La2Pd2In (P4/mbm): theory against experiment

Bulk modulus
- calculated, CHGNet 0.3.0 (machine-learned potential): 67.46 GPa
- calculated, DFT (r2SCAN): 75 GPa
- calculated, r2SCAN+rVV10: 79 GPa
- calculated, DFT (PBEsol): 80.26 GPa
- experiment: 48 GPa (linear compressibilities under hydrostatic pressure)